At the SevenNet-0 (machine-learned potential) level, Rb2SO2F4 (space group I4/mmm) (remark: without LO-TO splitting) shows a top zone-centre optical mode of 1175 cm^-1.
At the DFT-r2SCAN level, SiC (space group I2_12_12_1, no. 24) (biaxial ε_∥ = +0.5%, (001) plane) (remark: without LO-TO splitting) shows a top zone-centre optical mode of 833 cm^-1. In experiments on unstrained SiC (3C (zinc blende), F-43m), the highest zone-centre phonon is 797.5 cm⁻¹ (292 K, FTIR reflectance).
According to r2SCAN+D3(BJ), PtV2S4Se2 (space group C2/m, no. 12) (using the PtNb2S4Se2 cell parameters) (remark: without LO-TO splitting) has a top zone-centre optical mode of 382 cm^-1.
At the PET-OMat-S (machine-learned potential) level, TiIrCoGe (space group I-4m2, no. 119) (+2% strain applied along the [001] axis) (remark: without LO-TO splitting) shows a top zone-centre optical mode of 279 cm^-1.